First-principles data

We ran DFT (LDA) on WZrHf2C4 (C2/m) and found that its mean density of states in a window of roughly ±0.2 eV centred on E_F is 0.302 states/eV per atom.

We ran DFT (PBEsol) on AgIn (R-3m) and found that its mean density of states in a window of roughly ±0.2 eV centred on E_F is 0.368 states/eV per atom.

We ran MS2 on NbVSe4 (Cmmm) (-1% biaxial strain parallel to (001)) and found that its mean density of states in a window of roughly ±0.2 eV centred on E_F is 0.541 states/eV per atom, its spin polarisation in the vicinity of the Fermi level is 42.36 % and its max. atomic spin moment m_s is 1.428 μB.

When GaZnHgAs2 (P2/m) is calculated with DFT (PBE), the mean density of states in a window of roughly ±0.2 eV centred on E_F is 0.350 states/eV per atom.

When BiInCo4 (P-6m2) (under 3 GPa pressure) is calculated with DFT (PBEsol), the mean density of states in a window of roughly ±0.2 eV centred on E_F is 1.688 states/eV per atom, the spin polarisation in the vicinity of the Fermi level is -58.62 % and the max. atomic spin moment m_s is 1.204 μB.

We ran DFT (PBE) on MoZrN2 (P-6m2) (biaxially strained by +1.5% in the (0001) plane, cell otherwise fixed) and found that its mean density of states in a window of roughly ±0.2 eV centred on E_F is 0.255 states/eV per atom, its E(ε) − E(0) is 9.340 meV/atom and its ⟨σ_∥⟩ (tension positive) is 8.987 GPa.

We ran DFT (PBE) on Sn2BiTaO6 (P4/mmm) (on the lattice of Pb2BiTaO6) and found that its mean density of states in a window of roughly ±0.2 eV centred on E_F is 0.234 states/eV per atom.

As measured, FeB (Pnma) has an ordered moment of 1.1 μB (for Fe, 4 K, magnetisation). When β-FeB is calculated with DFT (r2SCAN), the mean density of states in a window of roughly ±0.2 eV centred on E_F is 0.568 states/eV per atom, the spin polarisation in the vicinity of the Fermi level is -40.85 % and the max. atomic spin moment m_s is 2.002 μB.

When RhCoAl2 (P4/mmm) (+1.5% uniaxial strain along [100]) is calculated with DFT (PBEsol), the mean density of states in a window of roughly ±0.2 eV centred on E_F is 0.395 states/eV per atom and the average Fermi velocity is 3.671 10⁵ m/s.

We ran DFT (PBEsol) on Ru2SrBaO6 (Imm2) and found that its mean density of states in a window of roughly ±0.2 eV centred on E_F is 0.508 states/eV per atom and its spin polarisation in the vicinity of the Fermi level is -11.16 %.

We ran DFT (LDA) on ordered Hf0.5Zr0.5N (P-6m2) (+0.8% biaxial strain parallel to (0001)) and found that its mean density of states in a window of roughly ±0.2 eV centred on E_F is 0.247 states/eV per atom, its E(ε) − E(0) is 2.645 meV/atom and its ⟨σ_∥⟩ (tension positive) is 5.072 GPa.

When Cu3InO2 (R-3m) (under 7.5 GPa pressure) is calculated with DFT (PBE), the mean density of states in a window of roughly ±0.2 eV centred on E_F is 0.124 states/eV per atom.

We ran DFT (PBEsol) on MoW2 (P-3m1) (-1.5% biaxial strain parallel to (0001)) and found that its mean density of states in a window of roughly ±0.2 eV centred on E_F is 0.491 states/eV per atom, its average Fermi velocity is 8.113 10⁵ m/s and its ⟨σ_∥⟩ (tension positive) is -8.007 GPa.

When PtRu7 (P4/mmm) is calculated with vdW-DF, the mean density of states in a window of roughly ±0.2 eV centred on E_F is 1.540 states/eV per atom, the spin polarisation in the vicinity of the Fermi level is -1.42 % and the max. atomic spin moment m_s is 0.553 μB.

When a 2D slab of VTiO4 (+1.5% in-plane uniaxial strain perpendicular to the shortest lattice vector) is calculated with WC, the mean density of states in a window of roughly ±0.2 eV centred on E_F is 0.510 states/eV per atom, the spin polarisation in the vicinity of the Fermi level is 99.98 % and the max. atomic spin moment m_s is 0.774 μB.

We ran DFT (PBE) on CuPd3 (I4/mmm) and found that its mean density of states in a window of roughly ±0.2 eV centred on E_F is 1.262 states/eV per atom and its average Fermi velocity is 2.439 10⁵ m/s.

When FeRuBi2O6 (Pmm2) (-0.5% biaxial strain parallel to (100)) is calculated with rev-vdW-DF2 (remark: doubtful), the mean density of states in a window of roughly ±0.2 eV centred on E_F is 0.373 states/eV per atom, the spin polarisation in the vicinity of the Fermi level is -59.76 %, the max. atomic spin moment m_s is 3.518 μB, the E(ε) − E(0) is 0.358 meV/atom and the ⟨σ_∥⟩ (tension positive) is -0.625 GPa.

We ran DFT (r2SCAN) on RuCoNiAl6 (P3m1) and found that its mean density of states in a window of roughly ±0.2 eV centred on E_F is 0.495 states/eV per atom.

We ran DFT (PBE) on Ga2Ta (P6/mmm) and found that its mean density of states in a window of roughly ±0.2 eV centred on E_F is 0.530 states/eV per atom, its average Fermi velocity is 4.442 10⁵ m/s, its direction-averaged ω_p is 4.925 eV, its Drude plasma frequency for light polarized in the basal plane is 4.604 eV, its bare c-axis plasma frequency ω_p,c is 5.511 eV and its directionally averaged resistivity–mean free path product is 12.24 10⁻¹⁶ Ω m².

We ran vdW-DF-cx on AlAgCoTi (P4mm) and found that its mean density of states in a window of roughly ±0.2 eV centred on E_F is 0.894 states/eV per atom, its average Fermi velocity is 2.589 10⁵ m/s and its max. atomic spin moment m_s is 0.001 μB.

When WMoC2 (Pmm2) (+1.6% uniaxial strain along [010]) is calculated with DFT (PBEsol), the mean density of states in a window of roughly ±0.2 eV centred on E_F is 0.184 states/eV per atom, the average Fermi velocity is 4.940 10⁵ m/s, the E(ε) − E(0) is 4.357 meV/atom and the axial stress under uniaxial loading (tensile positive) is 8.835 GPa.

When PbSiP2 (P3m1) (-1% biaxial strain in the (0001) plane) is calculated with DFT (LDA), the mean density of states in a window of roughly ±0.2 eV centred on E_F is 0.106 states/eV per atom.

When ordered W0.5Mo0.5Ru3 (P-6m2) is calculated with DFT (PBEsol), the mean density of states in a window of roughly ±0.2 eV centred on E_F is 0.997 states/eV per atom.

We ran optB88-vdW on δ1-MoN and found that its mean density of states in a window of roughly ±0.2 eV centred on E_F is 0.572 states/eV per atom, its average Fermi velocity is 5.993 10⁵ m/s and its E − E(P63mc) is 98.73 meV/atom.

When RuFe3Sn4 (R3) is calculated with DFT (PBE), the mean density of states in a window of roughly ±0.2 eV centred on E_F is 1.010 states/eV per atom, the spin polarisation in the vicinity of the Fermi level is -63.63 % and the max. atomic spin moment m_s is 1.864 μB.

When ε-TaN (P-62m) is calculated with SCAN, the mean density of states in a window of roughly ±0.2 eV centred on E_F is 0.089 states/eV per atom.

When AlLaGe (I41md) is calculated with DFT (r2SCAN), the mean density of states in a window of roughly ±0.2 eV centred on E_F is 0.188 states/eV per atom.

We ran DFT (PBEsol) on GeSi3C3Sn (Pmm2) and found that its mean density of states in a window of roughly ±0.2 eV centred on E_F is 0.157 states/eV per atom.

When Au2Ge2Se5 (P-3m1) is calculated with DFT (r2SCAN) (remark: doubtful), the mean density of states in a window of roughly ±0.2 eV centred on E_F is 0.455 states/eV per atom.

We ran DFT (PBE) on Cr2Tl (I4/mmm) (+1.5% uniaxial strain along [001]) and found that its mean density of states in a window of roughly ±0.2 eV centred on E_F is 0.978 states/eV per atom, its average Fermi velocity is 2.875 10⁵ m/s, its E(ε) − E(0) is 0.495 meV/atom and its axial stress under uniaxial loading (tensile positive) is 0.757 GPa.

We ran DFT (r2SCAN) on GaIn2Sb3 (P3m1) (+4.5% biaxial strain parallel to (10-10)) and found that its mean density of states in a window of roughly ±0.2 eV centred on E_F is 0.030 states/eV per atom.

Experiment gives Li (Im-3m) a plasma energy of 6.4 eV (Drude fit to optical data). When Li (Fm-3m) is calculated with BLYP, the mean density of states in a window of roughly ±0.2 eV centred on E_F is 0.492 states/eV per atom, the average Fermi velocity is 7.904 10⁵ m/s, the direction-averaged ω_p is 6.707 eV, the directionally averaged resistivity–mean free path product is 9.201 10⁻¹⁶ Ω m² and the total energy with respect to the body-centered cubic phase is -6.48 meV/atom.